## Zn2Sb2O7 (space group C2/m)
PBEsol results
effective mass of electrons: 0.26 m0

## Si6S5 (space group C2/m)
HSE06 results
calculated bandgap energy: 0.00 eV

## AgCr2Se4 (space group Fd-3m), all spins aligned parallel
r²SCAN results
highest spin moment of any atom: 3.120 Bohr magnetons

## NiLuLiGe (space group F-43m)
r²SCAN results
formation energy per atom: -0.57 eV atom⁻¹

## TiCo2Mo (space group P4/mmm), at 10 gigapascals
PET-MAD-S 1.6 (machine-learned potential) results
cell volume per atom: 12.1 Å³ per atom

## HgLi2SiS3Se (space group Cm)
r²SCAN results
cell volume per atom: 21.4 Å³ per atom

## Ba2TaPbO6 (space group P4/mmm)
PBEsol results
remark: without LO-TO splitting
highest-frequency Γ mode without LO–TO splitting: 729 cm^-1

## Zr3Ti2VNi2 (space group C2)
PET-OMat-S (machine-learned potential) results
lowest zone-center optical phonon frequency (negative if imaginary): 78.78 cm^-1

## carbon dioxide phase III
PBEsol+D3(BJ) results
calculated lowest direct bandgap: 6.976 eV

## LaBaS2H (space group P4/nmm), using the BaLaS2F cell parameters
HSE06 results
calculated bandgap energy: 0.92 eV

## AlAuSr2 (space group R3m)
HSE06 results
calculated bandgap energy: 0.00 eV

## CAsF5N2OTe2 (space group P21/c)
LDA results
remark: doubtful: it includes the strain energy of another functional's geometry
formation energy per atom: -1.14 eV atom⁻¹

## U4Te3O4 (space group I4/mmm), +1.5% [001] uniaxial strain
PBEsol results
unit cell dimension a: 3.910 Å
c: 27.35 Å
density: 11.11 g cm⁻³
avg. NN distance r_NN: 2.533 Å
d_min(U–first shell): 2.253 Å
distance from uranium to the furthest atom in its first coordination sphere: 2.358 Å
observed: unstrained U4Te3O4 (I4/mmm): a = 4.01, c = 27.54 Å (single crystal, single-crystal X-ray diffraction)

## C20H20AsF6O4S12 (space group P-1), at 1 GPa
r2SCAN+D3(BJ) results
lowest zone-center optical phonon frequency (negative if imaginary): 40.56 cm^-1

## Cu2CdSiTe4 (space group Aem2)
BEEF-vdW results
average DOS within approximately ±0.4 eV of the Fermi level: 0.294 states/eV per atom

## MnAlSn (space group P4/nmm)
PBEsol results
formation energy per atom: -0.10 eV atom⁻¹

## Sr4GeSeCl2 (space group P2/m)
PBEsol results
Hill-averaged shear modulus G_H: 16.62 GPa
Young's modulus E in the Hill approximation: 41.29 GPa
Poisson's ratio (Voigt–Reuss–Hill average): 0.242
polycrystalline longitudinal elastic wave velocity v_l: 3.528 km/s
transverse sound velocity v_t of the polycrystalline aggregate: 2.058 km/s
Debye temperature Θ_D from the average sound velocity: 218.0 K

## chromium heminitride (space group I41/amd)
MS-B86bl results
cell volume per atom: 9.3 Å³ per atom
observed: Cr2N (P-31m): volume = 9.97 Å³/atom (diffraction)

## Sn2GeS3 (space group C2/c)
PBEsol results
cell volume per atom: 22.1 Å³ per atom

## Cs2YInI6 (space group P4/mmm)
r²SCAN results
cell volume per atom: 50.3 Å³ per atom

## niobium(II) sulfide (space group I41md)
MS-PBEl results
average DOS within approximately ±0.2 eV of the Fermi level: 0.540 states/eV per atom
Fermi velocity averaged over the Fermi surface: 4.779 10⁵ m/s
energy relative to the NiAs-type phase: 4.69 meV per atom

## bixbyite nickelic oxide
HISS results
remark: doubtful: the run may have ended in a false, metastable or unconverged electronic or spin state
calculated bandgap energy: 0.00 eV

## zinc blende mercury(II) telluride
Stillinger-Weber (force field) results
incompressibility: 42 GPa
observed: bulk modulus = 42.3 GPa

## ordered Sn0.5Ge0.5Se (space group Pm), -0.75% [010] uniaxial strain
rev-vdW-DF2 results
remark: doubtful
effective mass of electrons: 0.25 m0